We ran DFT-LDA on CuCo (P-6m2, no. 187) and found that its net spin moment is 0.77 μB/atom.
When ordered Ga0.75Al0.25P0.5As0.5 (Cm, no. 8) is calculated with DFT (PBEsol), the lattice parameter along the a axis is 13.03 Å, the b-axis lattice constant is 3.927 Å, the c-axis length is 6.800 Å, the mass per unit volume is 4.340 g/cm3, the mean NN distance is 2.382 Å and the conventional unit-cell parameter β is 100.0 degrees.
We ran GFN1-xTB (tight binding) on Al3PAs2 (P3m1, no. 156) (remark: without LO-TO splitting) and found that its highest optical phonon frequency at Γ is 408 cm^-1.
We ran PBE+D3(BJ) on HgSnSeTe (R3m, no. 160) and found that its mass per unit volume is 6.688 g/cm3, its mean NN distance is 2.787 Å, its lattice parameter along the a axis is 4.352 Å, its c-axis length is 23.88 Å and its mean bond length between the Hg site and its 4 nearest neighbours is 2.776 Å.
We ran PBE+D3 on ordered Mg0.5Zn0.5Cl2 (Cmmm, no. 65) and found that its theoretical minimum direct energy gap is 3.166 eV.
We ran PW91 on rutile titania (+1.5% shear strain between [100] and [001]) (remark: doubtful) and found that its conduction-band effective mass is 0.82 mₑ. As measured, unstrained TiO2 (anatase, I41/amd) has an electron mass of 1 m_e (approximate).
We ran SevenNet-0 (machine-learned potential) on ordered CdS0.5Te0.25Se0.25 (P1, no. 1) and found that its volume per atom is 29.5 A^3/atom.
When Ga2GeSiO7 (Cm, no. 8) is calculated with DFT (PBEsol), the conduction-band effective mass is 0.32 mₑ.
We ran MEAM (force field) on face-centered cubic metallic lead (at 3 GPa) and found that its volume per atom is 28.6 A^3/atom. In the lab, Pb (Fm-3m) at ambient pressure shows a volume of 30.32 Å³/atom (diffraction).
We ran r2SCAN meta-GGA on marcasite-type ruthenium diarsenide (Pnnm, no. 58) (+0.75% uniaxial strain along [010]) and found that its theoretical minimum direct energy gap is 0.945 eV.
When TaNbVN3 (P3m1) (+3.6% biaxial strain in the (0001) plane) is calculated with DFT (PBE), the volume per atom is 10.9 A^3/atom.
When Hf3TiO8 (P-4m2) is calculated with PET-OMAD-S (machine-learned potential), the volume per atom is 10.6 A^3/atom.
When HfTi2O5 (Cm, no. 8) (+2.4% biaxial strain in the (001) plane, other dimensions held) is calculated with r2SCAN meta-GGA, the density of electronic states g(E) within roughly 0.4 eV on either side of the Fermi level is 0.413 states/eV per atom, the total energy per atom referenced to zero strain is 17.76 meV/atom and the mean in-plane stress σ∥ (positive = tensile) is 9.344 GPa.
When NiPtAl3 (P3m1) is calculated with SevenNet-l3i5 (machine-learned potential), the E_form is -0.84 eV per atom.
When MnAs2FeO6 (R3) (on the lattice of MnSb2FeO6) is calculated with DFT (PBE), the net spin moment is 0.10 μB/atom.
When an ultrathin sheet of hafnium disulphide (-1% uniaxial strain along a shortest lattice vector) is calculated with RPBE, the E_vac − E_CBM is 5.01 eV.
When CaGa2Se4 (I-4) is calculated with r2SCAN meta-GGA, the E_form is -1.13 eV per atom.
We ran DFT (PBEsol) on Zn2Pb3S3Se2 (Cm, no. 8) and found that its E_form is -0.51 eV per atom.
We ran r2SCAN meta-GGA on wurtzite-derived zinc silicon nitride and found that its theoretical minimum direct energy gap is 4.191 eV.
We ran DFT (PBEsol) on Fe2C (Pnnm) (-1.5% biaxial strain in the (100) plane) (remark: doubtful) and found that its total energy per atom referenced to zero strain is 4.538 meV/atom.
We ran r2SCAN meta-GGA on B-tantala (+2.25% shear strain between [001] and [010]) and found that its hole eff. mass (directional harmonic avg.) is 3.969 mₑ, its total energy per atom referenced to zero strain is 2.685 meV/atom and its shearing stress (τ) is 3.164 GPa.
We ran SCAN on TiWO4 (Cmmm, no. 65) (+2.4% uniaxial strain along [001]) and found that its density of electronic states g(E) within roughly 0.2 eV on either side of the Fermi level is 0.665 states/eV per atom.
We ran PBE+D3(BJ) on PbSiP2 (R3m, no. 160) (at 4 GPa) (remark: doubtful: the k-mesh, or the interpolation on it, may be too coarse) and found that its frequency of the lowest Γ-point optical mode (negative values denote imaginary frequencies) is 33.23 cm^-1.
We ran DFT (PBE) on Ga7N3As3Bi (R3m, no. 160) and found that its E_form is 0.00 eV per atom.
We ran DFT (PBE) on Sr2ZnS3 (Pnma) (+1.2% biaxial strain in the (001) plane) and found that its lattice parameter along the a axis is 8.638 Å, its b-axis lattice constant is 4.143 Å, its c-axis length is 16.36 Å, its mass per unit volume is 3.821 g/cm3, its mean NN distance is 2.580 Å and its distance from sulfur to the closest atom in its first coordination shell is 2.337 Å. In experiments on Sr2ZnS3 (Pnma), a = 8.458, b = 4.069, c = 16.401 Å (powder, on the paper's own axes).
We ran DFT (PBE) on NaAuF4 (I4/mcm) (-1% biaxial strain in the (110) plane) and found that its volume per atom is 14.8 A^3/atom. As measured, unstrained NaAuF4 (I4/mcm) has a volume of 13.90 Å³/atom (diffraction).
We ran DFT (PBE) on δ′-NbN (P63/mmc) (remark: doubtful) and found that its ⟨vF⟩ is 4.012 10⁵ m/s.
We ran DFT (PBEsol) on A-type scandia (+2.4% uniaxial strain along [11-20]) and found that its theoretical minimum direct energy gap is 3.764 eV. Experiment gives unstrained Sc2O3 (cubic, Ia-3) a band gap of 6.0 eV.
When CrHfCSi (R3m, no. 160) is calculated with DFT (PBEsol), the E_form is -0.37 eV per atom.
We ran optB86b-vdW on Cs2MoNaF6 (Fm-3m) (+2.4% biaxial strain in the (111) plane, other dimensions held) and found that its largest local spin magnetic moment μ_spin is 2.602 Bohr magnetons.
When B2 AgMg (Pm-3m, no. 221) is calculated with DFT (PBE), the volume per atom is 18.5 A^3/atom. As measured, AgMg (Pm-3m) has a volume of 17.64 Å³/atom (diffraction).
We ran AM05 on collapsed tetragonal Ca122 and found that its density of electronic states g(E) within roughly 0.2 eV on either side of the Fermi level is 0.511 states/eV per atom.